Calculated properties

Compound	Space group	System	Method	Remark	Result	experiment
orthorhombic TaMnNi5Rh	Pmmm	+1.6% uniaxial deformation along [010]	r2SCAN	-	reflectivity at 589 nm 62.62 %; n at 589 nm 4.570; optical extinction coefficient at a wavelength of 589 nm 4.228; n at 193 nm 1.111; optical extinction coefficient at a wavelength of 193 nm 2.192	-
orthorhombic Ir4CuPt3	Fmm2	-	PET-OMat-S (machine-learned potential)	without LO-TO splitting	maximum zone-center phonon frequency (no LO-TO splitting) 201 1/cm	-
Mg4ZnS5	R3m	+0.75% uniaxial strain along [11-20]	GW (G0W0@r²SCAN)	-	theoretical direct band gap 4.432 eV	-
hexagonal Au2Ge3	P6_3/mmc	-	PBEsol	-	heat of formation 0.03 eV per atom	-
tetragonal FePt2Zn	P4/mmm	-	r2SCAN	-	heat of formation -0.47 eV per atom	-
tetragonal Ba3InO4F	I4/mcm	-	SevenNet-l3i5 (machine-learned potential)	-	minimum optical phonon frequency ω_min at the Γ point (imaginary modes negative) -61.20 1/cm	-
tetragonal Sc4ZrNi5	P4/mmm	[001], [100] shear strain component = +3%	PET-MAD-S 1.6 (machine-learned potential)	-	strain energy per atom 1.554 meV/atom; shear stress 1.082 GPa	-
1T-PdSe2	P-3m1	started as C2/m	r2SCAN	-	near-Fermi-level density of states (DOS, window half-width ≈ 0.2 eV) 0.382 states/eV per atom; mean carrier speed at the Fermi energy 5.449 10⁵ m/s	-
L12 PtCu3	-	-1.5% uniaxial deformation along [110]	PBEsol	-	near-Fermi-level density of states (DOS, window half-width ≈ 0.2 eV) 0.472 states/eV per atom; strain energy per atom 1.623 meV/atom; uniaxial stress (tension positive) -2.852 GPa	-
monoclinic RePd6Au2	C2/m	-	r2SCAN	-	shortest Pd nearest-neighbour distance 2.705 angstrom; maximum first-shell Pd–neighbour separation r_max 2.936 angstrom	-
monoclinic Zr4FeNiSb2	Pm	-	MACE-MPA-0 (machine-learned potential)	-	G_H 45.40 GPa; modulus of elasticity (Hill average) 119.9 GPa; Poisson's ratio (Hill) 0.321; longitudinal wave speed c_L in a polycrystal 4.750 km s⁻¹; aggregate shear-wave velocity V_S 2.442 km s⁻¹; θ_D^el 301.4 K	-
C4H3N3	Pc	-	r²SCAN+D3(BJ)	without LO-TO splitting	maximum zone-center phonon frequency (no LO-TO splitting) 3280 1/cm	-
triclinic C6H8N10O10	P-1	under biaxial strain of +1% in the (001) plane	MS0	-	theoretical direct band gap 2.778 eV	-
hexagonal Cr2FeN	P6_3/mmc	-	PET-OMat-S (machine-learned potential)	-	heat of formation -0.14 eV per atom	-
Hf4CrC2N3	I4mm	-	HSE06	not the ground state	near-Fermi-level density of states (DOS, window half-width ≈ 0.2 eV) 0.169 states/eV per atom; spin polarisation near the Fermi level -3.94 %; maximum local spin moment 2.617 μ_B	-
fct CoPt	-	[100], [001] shear strain component = +1.12%	WC	-	magnetic moment 1.14 μB per atom	unstrained CoPt (P4/mmm): net moment 1.2 μB/atom
T-phase BiFeO3	-	-	LDA	-	magnetic moment 0.00 μB per atom	BiFeO3 (perovskite): saturation moment per atom 0.01 μB (in a saturating field, 5 K, weak ferromagnetism of canted antiferromagnet, epitaxial film, SQUID magnetometry)
hexagonal PdCu5	P-62m	-	r2SCAN	-	average volume per atom 12.1 A^3/atom	-
NiAg5In4	C2/m	-1.2% biaxial strain in the (001) plane	optB88-vdW	-	theoretical VBM–CBM gap 0.00 eV	-
tetragonal Sc3TiPd4	I4/mmm	under biaxial strain of -1% in the (001) plane	PET-MAD-S 1.6 (machine-learned potential)	-	average volume per atom 17.2 A^3/atom	-
hexagonal delafossite YCuO2	-	-	HSE06	-	heat of formation -2.59 eV per atom	-
rhombohedral Ir2Cu5	R-3m	-	optPBE-vdW	-	heat of formation 0.05 eV per atom	-
cubic LiTiRhSn	F-43m	-	HSE06	doubtful	directional harmonic mean hole mass ⟨1/m_h*⟩⁻¹ 0.832 m_0	-
orthorhombic ZnGaF5	Immm	-	HSE06	-	theoretical direct band gap 6.786 eV	-